Calculated properties

GLLB-SC gives NaAgCl2 (space group P-3m1, #164) (-2.25% (0001) biaxial strain) (remark: doubtful) a hole effective mass mh* harmonically averaged over directions of 1.407 mₑ.

SevenNet-l3i5 (machine-learned potential) gives Mg6WTeO12 (space group R-3, #148) a lowest zone-center optical phonon frequency (negative if imaginary) of 111.8 cm^-1.

DFT-PBEsol predicts that GaAlO3 (space group Pnma, #62) has a computed band-gap energy of 2.77 eV. When GaAlO3 (alloy, R-3c) is measured, the band gap is 6.45 eV (film, XPS energy-loss onset).

DFT-PBEsol predicts that FeNiB8 (space group C2/m, #12) has a mean bond length between the Ni site and its 12 nearest neighbours of 2.167 angstrom.

DFT-PBE gives Tl2As2SnS6 (space group P-3, #147) (under biaxial strain of +2.4% in the (0001) plane, other dimensions fixed) a hole effective mass mh* harmonically averaged over directions of 1.248 mₑ, a strain energy per atom of 8.857 meV atom⁻¹ and a mean in-plane stress (negative in compression) of 2.141 GPa.

GFN1-xTB (tight binding) predicts that ordered MoS0.25Se1.75 (space group Pm, #6) (uniaxially strained by -1% along [100]) (remark: doubtful: it relaxed to a cell whose proportions differ from the given one's by over 8%) has an average volume per atom of 19.8 Å³/atom.

DFT-PBEsol gives sodium silicide (NaSi) (space group C2/c, #15) (+1.6% (001) biaxial strain) an average volume per atom of 23.4 Å³/atom. In the lab, unstrained NaSi (C2/c) shows a volume of 24.23 Å³/atom (293 K, diffraction).

AM05 gives CsCl-type VMn (remark: doubtful) an electronic DOS in a window of about ±0.2 eV centered on the Fermi energy of 0.364 states/eV per atom.

DFT-PBE gives a free-standing 2D crystal of arsenic selenide (As2Se3) (+2.4% in-plane uniaxial strain perpendicular to the shortest lattice vector, other dimensions fixed) a strain energy per atom of 1.088 meV atom⁻¹ and a 2D uniaxial stress σ (positive in tension) of 0.424 N/m.

CHGNet 0.3.0+D3(BJ) (machine-learned potential) predicts that Ba2Si (space group Fm-3m) (-0.75% biaxial strain in the (001) plane) has a strain energy per atom of 0.577 meV atom⁻¹ and a mean in-plane stress (negative in compression) of -0.316 GPa.

DFT-PBEsol predicts that Co3Ir2Si10 (space group R-3m) (-2.4% biaxial strain in the (010) plane, other dimensions held) has a mean NN distance of 2.256 angstrom, a shortest Ir–neighbor distance in the first coordination shell of 2.381 angstrom and a maximum distance from Ir to its first-shell neighbors of 2.467 angstrom.

PW91 predicts that Fe3AlH (space group Pm-3m, #221) (NM calculation) has a computed band-gap energy of 0.00 eV.